{"compound": "Ir2SbAsS2 (001) surface", "space_group": "P21", "system": "slab thickness = 11.8 Å", "method": "DFT-PBE", "ionization potential [eV]": 4.9}
{"compound": "ordered GeS0.5Se0.5", "space_group": "P21/m", "system": "nanosheet, number of layers: 1", "method": "HSE06@PBE", "ionization potential [eV]": 4.9, "lab value": "GeS0.5Se0.5 (alloy, Pnma): ionisation energy = 5.6 eV (XPS)"}
{"compound": "4H-SiC", "space_group": "P63mc", "system": "(10-10) surface, 10.7 Å film, hydrogen-capped", "method": "WC", "ionization potential [eV]": 5.0}
{"compound": "ordered LiGa0.5Al0.5O2 (010) surface", "space_group": "C2/m", "system": "slab thickness = 7.1 Å", "method": "HSE06@PBE", "ionization potential [eV]": 7.1}
{"compound": "1T-SnSe2", "system": "nanosheet, 2L", "method": "MS2", "ionization potential [eV]": 6.2}
{"compound": "rock-salt NaH (110) surface", "system": "slab thickness = 8.5 Å", "method": "revPBE", "ionization potential [eV]": 4.0}
{"compound": "ordered Al0.5Ga0.5As (010) surface", "space_group": "Cm", "system": "slab thickness = 9.9 Å", "method": "PW91", "ionization potential [eV]": 5.3}
{"compound": "Ga2In3As5", "space_group": "R3m", "system": "(11-20) surface, 8.4 Å film", "method": "r2SCAN+rVV10", "ionization potential [eV]": 5.2}
{"compound": "trigonal Bi2Mg3 (11-20) surface", "system": "slab thickness = 4.7 Å", "method": "hybrid DFT (HSE06)", "ionization potential [eV]": 4.8}
{"compound": "hydrophilite (CaCl2)", "system": "(010)-oriented surface, slab thickness = 9.6 Å", "method": "DFT-PBE", "ionization potential [eV]": 7.8}
{"compound": "AlGaNP (11-20) surface", "space_group": "P3m1", "system": "slab thickness = 7.0 Å", "method": "WC", "ionization potential [eV]": 5.3}
{"compound": "PtZrSi (110) surface", "space_group": "F-43m", "system": "slab thickness = 10.7 Å", "method": "DFT (LDA)", "ionization potential [eV]": 4.1}
{"compound": "GeZrO4", "space_group": "Cmmm", "system": "(100) surface, 6.6 Å film", "method": "DFT-PBE", "ionization potential [eV]": 7.9}
{"compound": "BeZn2S2Se", "space_group": "Imm2", "system": "(010) surface, 16.7 Å film", "method": "DFT (r2SCAN)", "ionization potential [eV]": 6.1}
{"compound": "FePTe3", "system": "nanosheet", "method": "rVV10", "ionization potential [eV]": 4.9}
{"compound": "LaKC2O6 (010) surface", "space_group": "Cm", "system": "slab thickness = 5.2 Å", "method": "DFT-PBEsol", "ionization potential [eV]": 6.3}
{"compound": "YCl3", "space_group": "C2/m", "system": "nanosheet, number of layers: 1", "method": "PBE+D3(BJ)", "ionization potential [eV]": 8.3}
{"compound": "ordered Sn0.25Si0.25Ge0.5 (010) surface", "space_group": "Fmm2", "system": "H-terminated 4.9 Å slab", "method": "PBE+D3", "ionization potential [eV]": 5.1}
{"compound": "InTe", "system": "neutral Te vacancy in a sheet, 36-atom cell", "method": "PBE0@PBE", "remark": "doubtful", "ionization potential [eV]": 5.9}
{"compound": "GeBi2S2Te2", "space_group": "R3m", "system": "nanosheet, 2L", "method": "r2SCAN+rVV10", "remark": "doubtful", "ionization potential [eV]": 5.2}
{"compound": "ordered InTe0.5S0.5 (100) surface", "space_group": "Pmn21", "system": "slab thickness = 6.3 Å", "method": "RPBE", "ionization potential [eV]": 4.8}
{"compound": "1T-HfS2", "space_group": "P-3m1", "system": "nanosheet, 4L", "method": "MS2", "ionization potential [eV]": 6.5}
{"compound": "Bi3SbTe6", "space_group": "Pm", "system": "nanosheet, number of layers: 1", "method": "hybrid DFT (HSE06)", "ionization potential [eV]": 5.5}
{"compound": "Mg3ZnO4", "space_group": "C2/m", "system": "(010) surface, 6.0 Å film", "method": "PBEsol+D3(BJ)", "ionization potential [eV]": 4.5}
{"compound": "ordered In0.5Ga0.5P (110) surface", "space_group": "Pmn21", "system": "slab thickness = 10.7 Å", "method": "DFT-PBEsol", "ionization potential [eV]": 4.7}
{"compound": "Bi2YLi3 (10-10) surface", "space_group": "P-3m1", "system": "slab thickness = 8.1 Å", "method": "DFT-PBE", "ionization potential [eV]": 3.6}
{"compound": "TaNbO5", "space_group": "P21/m", "system": "(010) surface, 7.7 Å film", "method": "DFT-PBEsol", "ionization potential [eV]": 6.5}
{"compound": "InScYN3", "system": "(110) slab, around 10 angstroms thick, outermost yttrium swapped out for lanthanum", "method": "hybrid DFT (HSE06)", "ionization potential [eV]": 3.4}
{"compound": "PbGe3Se4", "system": "nanosheet", "method": "HSE06@PBE", "remark": "doubtful", "ionization potential [eV]": 5.1}
{"compound": "MgO", "space_group": "F-43m", "system": "(110) surface, 4.9 Å film", "method": "AM05", "ionization potential [eV]": 4.9, "lab value": "MgO (Fm-3m): ionisation energy = 6.7 eV (MIES)"}
{"compound": "AlSc2N3 (001) surface", "space_group": "Immm", "system": "slab thickness = 9.2 Å", "method": "DFT-PBE", "ionization potential [eV]": 3.3}
{"compound": "VInC2 (11-20) surface", "space_group": "R3m", "system": "slab thickness = 10.2 Å", "method": "DFT (LDA)", "ionization potential [eV]": 4.5}